DFT results

crystal  space group  theory  calculated band gap [eV]  experiment
Cs$_2$CdSnTe$_4$  I$\bar{4}$2m  r2SCAN+rVV10  1.16  -
PbAu$_2$F$_8$  I422  DFT-HSE06  3.99  -
AlOF  P2$_1$/c  HSE06+D3  7.26  -
KAlGe  P4/nmm  DFT-r2SCAN  0.00  -
SrZnAsH  P3m1  DFT-HSE06  2.07  -
NaCr3O8  C2/m  r2SCAN+U  1.90  -
Tl$_3$NbS$_4$  I$\bar{4}$3m  r2SCANh  3.30  optical gap 2.5 eV (optical transmittance edge)
K$_3$AgTe$_2$  R$\bar{3}$c  DFT-r2SCAN  2.40  -
Na$_4$SI$_2$  I4/mmm  HSEsol  3.49  -
Li$_3$Y$_2$AsP$_2$  R$\bar{3}$m  DFT-HSE06  0.20  -
potassium lutetium tetrafluoride (KLuF₄)  P2₁/m, #11  DFT-r2SCAN  7.89  -
CsUF$_7$  Pmmn  DFT-r2SCAN  3.48  -
KTl$_2$PdCl$_5$  P4/mmm  DFT-HSE06  2.14  -
YbNiH  Cmcm  DFT-PBE  0.00  -
LuPtAl  Pnma  DFT-PBE  0.00  -
FrCuCl3  C2/c  r2SCAN+rVV10  0.88  -
K$_2$FeO$_3$  P2$_1$/c  DFT-r2SCAN  1.74  -
SrCuScSe$_3$  Cmcm  DFT-HSE06  1.52  -
K$_2$CaHfSe$_4$  P2/c  r2SCAN+rVV10  2.14  -
CaCo$_2$Si$_5$  P4mm  DFT-r2SCAN  0.00  -
Cs2BiInBr6  P21/c  HSEsol  1.66  -
Cs3SrTlSn3  Cmc21  DFT-r2SCAN  1.10  -
K4Si5  I4  DFT-r2SCAN  1.28  -
Ca$_2$AgBiS$_4$  P2$_1$/m  DFT-HSE06  1.92  -
Li$_2$CrO$_4$  Cmcm  DFT-HSE06  3.88  -
YScF6  Fm-3m  PBE0  10.16  -
KPdCrF$_6$  Imma  r2SCAN+U  1.70  -
monoclinic LiYO2  P21/c  DFT-r2SCAN  4.84  -
Cu$_5$ScS$_4$  Pm  DD-r2SCANH with spin-orbit coupling  1.41  -
Cs$_2$SnGeBr$_6$  R3m  r2SCAN+rVV10  0.78  Cs2SnGeBr6 (alloy, Pm-3m): band gap 1.9 eV (diffuse reflectance)
AgIn$_3$As$_2$Te$_2$  P$\bar{4}$m2  r2SCAN+rVV10  0.00  -
BaAg$_2$Hg$_2$S$_4$  P4/nbm  DFT-r2SCAN  1.91  -